Calculated properties

SrFeRu2O6 in Fm-3m was studied in DFT (PBE) (remark: doubtful), where its volume equals 11.8 Å³/atom. BaSrZr2O6 in P4/mmm (external pressure of 4.5 GPa) was studied in DFT (r2SCAN), where its volume equals 14.2 Å³/atom. SbNb2AsO10 in Pm (+2.4% equibiaxial strain in (001)) was studied in DFT (r2SCAN), where its volume equals 13.4 Å³/atom. cubic PbHfO3 in Pm-3m was studied in DFT (r2SCAN) (remark: doubtful), where its volume equals 14.0 Å³/atom. When PbHfO3 (Pbam) is measured, the volume is 13.97 Å³/atom (diffraction). Within PBEsol+D3(BJ), w-BN in P6_3mc (-3% uniaxial deformation along [0001]) is found to have a volume of 5.7 Å³/atom. As measured, unstrained BN (F-43m) has a volume of 5.91 Å³/atom (diffraction). Within PET-MAD-S 1.6 (machine-learned potential), BiGaN2 in P4/mmm is found to have a volume of 13.6 Å³/atom. CsTlI3 in Pm-3m was studied in DFT (PBEsol), where its volume equals 46.6 Å³/atom. Mg2TiGeO6 in R3 (+1.6% equibiaxial strain in (0001)) was studied in DFT (PBE), where its volume equals 10.5 Å³/atom. LuBiAl2O6 in R3 was studied in MACE-MPA-0 (machine-learned potential), where its volume equals 11.0 Å³/atom. In2GeSiO7 in Cm was studied in PET-MAD-S 1.6+D3(BJ) (machine-learned potential), where its volume equals 12.3 Å³/atom. Within PET-OMat-S (machine-learned potential), Ruddlesden-Popper Sr2TiO4 in I4/mmm (-2% biaxial strain in the (110) plane) is found to have a volume of 13.6 Å³/atom. In the lab, unstrained Sr2TiO4 (I4/mmm) shows a volume of 13.58 Å³/atom (diffraction). TiSiC2 in P6_3mc was studied in MACE-MPA-0 (machine-learned potential), where its volume equals 11.9 Å³/atom. Sr3Co2O5Cl2 in I4/mmm was studied in MACE-MPA-0 (machine-learned potential), where its volume equals 16.5 Å³/atom. In the lab, it shows a volume of 15.33 Å³/atom (diffraction). C15 ZrV2 was studied in AM05, where its volume equals 16.0 Å³/atom. Measurements on it find a volume of 17.09 Å³/atom (diffraction). Within MACE-MPA-0 (machine-learned potential), Na3PS2Se2 in Fmm2 (remark: doubtful: it relaxed to a cell whose proportions differ from the given one's by over 8%) is found to have a volume of 23.7 Å³/atom. Within rigid-ion Morse (force field), Ti3GeO8 in Cmmm is found to have a volume of 10.2 Å³/atom. 3R-WS2 in R3m (-2.25% equibiaxial strain in (0001)) was studied in PBEsol+D3(BJ), where its volume equals 15.9 Å³/atom. Experimentally, unstrained WS2 (R3m) has a volume of 17.74 Å³/atom (diffraction). Within DFT (PBE), BaCaMn2O6 in P4/mmm (+1.5% equibiaxial strain in (001)) (remark: not the ground state) is found to have a volume of 11.7 Å³/atom. Within SevenNet-0 (machine-learned potential), In3Ga2P5 in R3m (-3% equibiaxial strain in (0001)) is found to have a volume of 23.3 Å³/atom. Within DFT (r2SCAN), K2Li2AsBr in R3m is found to have a volume of 33.6 Å³/atom. Within DFT (PBE), Hf3TiN4 in Pm-3m (-1.5% equibiaxial strain in (001)) is found to have a volume of 11.1 Å³/atom. Nd3Ni4Ge2Si2 in Immm was studied in DFT (PBE), where its volume equals 17.8 Å³/atom. Within PET-MAD-S 1.6 (machine-learned potential), NbPSe in Immm (+1% uniaxial deformation along [010]) is found to have a volume of 17.4 Å³/atom. As measured, unstrained NbPSe (Immm) has a volume of 17.15 Å³/atom (diffraction). Within DFT (PBE), Li3Ti3Co6Pd in P6_3/mmc is found to have a volume of 13.1 Å³/atom. Within PBE+D3(BJ), zinc-blende GaP is found to have a volume of 20.2 Å³/atom. In the lab, it shows a volume of 20.24 Å³/atom (diffraction). Within DFT (PBEsol), HgCuMgO3 in Pmm2 (at 12 GPa) is found to have a volume of 10.4 Å³/atom. ZrCrCSi in R3m (at 6 GPa) was studied in PET-OMat-S (machine-learned potential), where its volume equals 13.0 Å³/atom. Within r2SCAN+rVV10, CdZn5Se6 in P3m1 is found to have a volume of 23.4 Å³/atom. LiMg2Ag in Fm-3m (+1.5% uniaxial deformation along [111]) was studied in DFT (PBEsol), where its volume equals 18.0 Å³/atom. SnZrS2 in R-3m (external pressure of 1 GPa) was studied in DFT-LDA, where its volume equals 20.8 Å³/atom. Within PBE+D3, wurtzite CdS is found to have a volume of 25.0 Å³/atom. As measured, it has a volume of 25.12 Å³/atom (diffraction). Within MACE-MPA-0+D3(BJ) (machine-learned potential), In5GaAs2P4 in P1 (-1% uniaxial deformation along [010]) is found to have a volume of 25.6 Å³/atom.